1. thortveitite-type manganese(II) pyrophosphate, -1% (100) biaxial strain: LDA mean atomic volume 11 A^3/atom; vs expt.: unstrained Mn2P2O7 (C2/m): volume = 11.45 Å³/atom (diffraction)
2. CNa₂SeZn₂ (P4mm): PBEsol elastic stiffness c13 0.03 GPa, elastic stiffness c33 34.46 GPa, elastic stiffness c44 14.72 GPa, Voigt-Reuss-Hill Poisson ratio ν_VRH 0.186, longitudinal acoustic velocity (polycrystalline average) 3.730 km s⁻¹, polycrystalline transverse sound velocity 2.317 km s⁻¹
3. fcc copper: PBE DOS near E_F (about ±0.2 eV) 0.304 states/eV per atom, avg. Fermi velocity v_F 10.91 10⁵ m/s, VRH shear modulus G 50.26 GPa, Hill-averaged Young's modulus 134.5 GPa, elastic stiffness c11 173.0 GPa, elastic stiffness c12 120.8 GPa; vs expt.: shear modulus = 48.3 GPa (fcc), Young's modulus = 117 GPa (hard temper), C11 = 168 GPa (fcc, single crystal), C12 = 121.4 GPa (fcc)
4. WZ indium(III) arsenide: revPBE (remark: without LO-TO splitting) ω_max(Γ) 206 cm^-1; vs expt.: InAs (P63mc): highest zone-centre phonon = 217.2 cm⁻¹ (nanostructure, 78 K, Raman scattering)
5. HfSSe, sheet: PBE theoretical bandgap 1.0 eV
6. GaAl5PAs5 (P3m1): PBE theoretical bandgap 0.0 eV
7. zinc-blende gallium antimonide (F4̄3m): PBE VRH shear modulus G 28.69 GPa, Hill-averaged Young's modulus 70.86 GPa, elastic stiffness c11 72.01 GPa, elastic stiffness c12 30.85 GPa, elastic stiffness c44 35.84 GPa, Voigt-Reuss-Hill Poisson ratio ν_VRH 0.235; vs expt.: shear modulus = 34 GPa (polycrystal, 298 K), Young's modulus = 85 GPa (polycrystal, 298 K), C11 = 88.39 GPa (298 K, ultrasonic wave velocities), C12 = 40.3 GPa (at 298 K, from ultrasonic wave velocities), C44 = 43.2 GPa (zinc blende, 300 K), Poisson's ratio = 0.3 (sphalerite)
8. B₂Mo₅Si (I4/mcm): PBEsol DOS near E_F (about ±0.4 eV) 0.619 states/eV per atom
9. ordered CdSe₀.₅Te₀.₅ (P3m1): PET-MAD-S 1.6 (machine-learned potential) formation energy from the elements -0.7 eV per atom
10. HfZrSe4 (I-4m2), -3% uniaxial strain along [001]: HSEsol theoretical bandgap 0.4 eV
11. AlLa₂O₆Ru (I4/m): PBEsol formation energy from the elements -2.8 eV per atom
12. CsCu3S2 (P-3m1), -3% uniaxial strain along [1-100]: PBE lowest zone-center optical phonon frequency (negative if imaginary) 51.43 cm^-1, mean clamped-ion dielectric constant 4.790, directionally averaged long-wavelength refractive index 2.189
13. HfMoN₂ (P6̄m2), +1.5% (112̄0) biaxial strain: PBEsol a-axis lattice constant 3.003 angstrom, unit-cell parameter c 5.593 angstrom, theoretical density 11.66 g/cm^3, mean nearest-neighbor separation 2.184 angstrom, distance from hafnium to the closest atom in its first coordination shell 2.271 angstrom, longest Hf–neighbour distance in the first coordination sphere 2.281 angstrom
14. rock-salt indium monotelluride, under 3 GPa: PBE+D3(BJ) DOS near E_F (about ±0.2 eV) 0.427 states/eV per atom
15. InLa₄Si₄Sn (P4/m): SevenNet-0 (machine-learned potential) mean atomic volume 25 A^3/atom
16. ordered CdS₀.₅Se₀.₅ (P3m1), P3m1 ordering, 33% unlike pairs: PBEsol theoretical bandgap 0.6 eV
17. F₆PdRb₂ (Fm3̄m): r²SCAN formation energy from the elements -2.4 eV per atom
18. InPtZn (Imma), -1.2% uniaxial deformation along [001]: PBEsol a-axis lattice constant 5.229 angstrom, b-axis length 5.471 angstrom, unit-cell parameter c 7.062 angstrom, theoretical density 12.34 g/cm^3, mean nearest-neighbor separation 2.705 angstrom, distance from platinum to the closest atom in its first coordination shell 2.588 angstrom
19. InAlSb2 (P3m1), +1.5% uniaxial strain along [11-20]: LDA (VWN) (remark: doubtful: the gap is so narrow that the bands may be crossed or inverted) theoretical bandgap 0.1 eV
20. PbSiAs2 (R3m), +1.5% biaxial strain in the (0001) plane: MACE-MPA-0+D3(BJ) (machine-learned potential) mean atomic volume 28 A^3/atom
21. Ga2AlPAs2 (Imm2), +2.4% uniaxial strain along [001], other dimensions held: GFN1-xTB (tight binding) E_strain 3.604 meV atom⁻¹, uniaxial stress (+ tensile, − compressive) 2.107 GPa
22. PbS₂Zn (P4/mmm): r²SCAN DOS near E_F (about ±0.2 eV) 0.169 states/eV per atom, avg. Fermi velocity v_F 7.366 10⁵ m/s
23. Hg6SSe2Te3 (P3m1), +5.4% shear strain between [0001] and [1-100]: LDA theoretical bandgap 0.0 eV
24. ErGa3 (Pm-3m), at 15 GPa: PBEsol DOS near E_F (about ±0.2 eV) 2.178 states/eV per atom, avg. Fermi velocity v_F 1.218 10⁵ m/s, near-E_F spin polarization -88.68 %, maximum site-projected spin moment 2.513 μ_B